Computed values

1. Mg2LaZn2 (I4/mmm), (110) plane strained biaxially by -3%: HISS+SOC theoretical E_gap 0.0 eV
2. Ti3VC2Sb2 (P3m1): r²SCAN formation energy -0.7 eV/atom
3. TiCuAl2 (R3m): PET-OMat-S (machine-learned potential) lowest optical phonon frequency at Γ (imaginary shown as negative) 102.5 cm^-1
4. Ca4MgAg (P4/mmm): GGA-PBEsol D(E) averaged from about 0.2 eV below to about 0.2 eV above EF 0.968 states/eV per atom, polycrystalline shear modulus in the Voigt-Reuss-Hill approximation 13.42 GPa, Hill-averaged Young's modulus 34.24 GPa, elastic constant C11 47.36 GPa, elastic constant C12 12.27 GPa, elastic constant C13 18.95 GPa
5. In2AuSn2 (P3m1): SOGGA average volume per atom 25 Å³/atom
6. TaV2N3 (P63mc): MS1 D(E) averaged from about 0.4 eV below to about 0.4 eV above EF 0.475 states/eV per atom
7. MnCo2AgN (P4/mmm): r2SCAN+rVV10 net spin moment 1.4 μB per atom
8. PdWP2 (P63/mmc): PET-OMat-S (machine-learned potential) polycrystalline shear modulus in the Voigt-Reuss-Hill approximation 62.05 GPa, Hill-averaged Young's modulus 165.6 GPa, elastic constant C11 222.3 GPa, elastic constant C12 118.3 GPa, elastic constant C13 138.7 GPa, elastic constant C33 277.6 GPa
9. Co3NiV2Si6 (Fmm2): GGA-PBEsol formation energy -0.5 eV/atom
10. LiTlS (P3m1), [0001]–[1-100] shear strain: +1.12%: MACE-MPA-0 (machine-learned potential) E_strain 0.036 meV atom⁻¹, shear component of the stress tensor 0.042 GPa
11. Mg4Se3Te (Cm): r2SCANh+SOC theoretical Eg (direct) 3.029 eV
12. NaAgCl2 (P-4m2): GGA-PBEsol polycrystalline shear modulus in the Voigt-Reuss-Hill approximation 2.76 GPa, Hill-averaged Young's modulus 7.95 GPa, elastic constant C11 35.94 GPa, elastic constant C12 22.96 GPa, elastic constant C13 23.31 GPa
13. ReB2-type ruthenium diboride, +2% axial strain along [0001] at fixed cross-section: r²SCAN average nearest-neighbor distance 1.974 angstrom, shortest Ru–neighbor distance in the first coordination shell 2.230 angstrom, distance from Ru to its farthest first-shell neighbor 2.230 angstrom
14. Mg3TaNb2N6 (C2/m): rev-vdW-DF2 (remark: doubtful: it includes the strain energy of another functional's geometry) MgTaN2–MgNbN2 mixing energy (R-3m endmembers as reference) -5.715 meV atom⁻¹
15. VZn3Cu2 (P4/mmm): r²SCAN formation energy -0.1 eV/atom
16. Zn3SeTe2 (I-4m2): Stillinger-Weber (force field) lowest optical phonon frequency at Γ (imaginary shown as negative) 74.03 cm^-1
17. Nb2Ni (I4/mcm): WC D(E) averaged from about 0.2 eV below to about 0.2 eV above EF 1.203 states/eV per atom
18. ferric niobate (Cmmm): MACE-MPA-0 (machine-learned potential) (remark: not the ground state; without LO-TO splitting) highest-frequency Γ mode without LO–TO splitting 741 cm^-1 [lab value: FeNbO4 (monoclinic, ordered wolframite type, P2/c): highest zone-centre phonon 818 cm⁻¹ (powder, Raman)]
19. InAlN2 (P-4m2), at 6 GPa: PET-MAD-S 1.6 (machine-learned potential) (remark: doubtful) directionally averaged lattice thermal conductivity κL at 300 K 132.2 W/m·K, lattice thermal conductivity perpendicular to the c axis at 300 K 149.9 W/m·K, lattice thermal conductivity parallel to c (300 K) 96.80 W/m·K, average κL at 300 K (isotopically pure) 134.1 W/m·K
20. SrCuSeF (P4/nmm): PET-OMAD-S (machine-learned potential) average volume per atom 18 Å³/atom [lab value: volume 18.25 Å³/atom (diffraction)]
21. Fe4Pt5 (I4/mmm): mBEEF average volume per atom 14 Å³/atom
22. BaSrCa3Te5 (Cm): GGA-PBEsol calculated density 4.777 g/cm3, average nearest-neighbor distance 3.187 angstrom, cell parameter a 15.21 angstrom, unit cell dimension b 4.590 angstrom, length of lattice vector c 11.26 angstrom, cell angle beta (conventional cell) 119.6 °
23. In5AlP4Sb2 (P3m1), under uniaxial strain of -1.5% in the [1-100] direction: SevenNet-l3i5 (machine-learned potential) (remark: without LO-TO splitting) highest-frequency Γ mode without LO–TO splitting 408 cm^-1
24. pyrite-type palladium diselenide, (001) plane strained biaxially by +0.75%: optB86b-vdW average volume per atom 20 Å³/atom [lab value: unstrained PdSe2 (Pbca): volume 21.20 Å³/atom (diffraction)]